formula  symmetry  system  functional  calculated band gap [eV]  experiment
BaB6  Pm-3m  +3% biaxial strain in the (111) plane  revPBE+D3(BJ)  0.00  -
silicon  No. 12  at a pressure of 10 GPa  PBEsol  0.00  Si (diamond cubic, Fd-3m) at ambient pressure: band gap 1.1 eV